Calculated properties

DFT (r2SCAN) gives BaRuAsO6 [P312] (remark: not the ground state) a volume of 14.3 Å³/atom.
DFT-PBEsol predicts that V3Mn2Fe [P4/mmm] has a volume of 11.4 Å³/atom.
HISS gives PtAg3 [Pm-3m] a volume of 16.8 Å³/atom.
In experiments on SiO2 (P3221), the volume is 12.56 Å³/atom (298 K, diffraction). SevenNet-l3i5 (machine-learned potential) predicts that SiO2 [P6322] has a volume of 16.3 Å³/atom.
r²SCAN+D4 gives Sr2Ag [I4/mmm] a volume of 37.3 Å³/atom.
PET-OMat-S (machine-learned potential) gives GaAlP2 [P-4m2] a volume of 20.9 Å³/atom.
PET-OMat-S (machine-learned potential) predicts that SrSnSO6 [P312] has a volume of 13.2 Å³/atom.
r²SCANh gives CsKH2I4 [I422] a volume of 39.3 Å³/atom.